Computed values

Experiment gives unstrained MgAl2O4 (Fd-3m) a volume of 9.42 Å³/atom (diffraction). At the GGA-PBEsol level, MgAl2O4 spinel (-3% biaxial strain in the (110) plane) shows a V/N of 9.1 Å³ per atom. According to rMS-RPBEl, NaCd2InSe2S2 (space group Fmm2, #42) has a V/N of 28.8 Å³ per atom. In the lab, unstrained CuBiS2 (Pnma) shows a volume of 21.85 Å³/atom (diffraction). At the PET-OMat-S+D3(BJ) (machine-learned potential) level, emplectite (CuBiS2) (-1.6% uniaxial strain along [001]) shows a V/N of 21.2 Å³ per atom. At the GGA-PBEsol level, HfNiTi2Si4 (space group Pm, #6) shows a V/N of 14.8 Å³ per atom.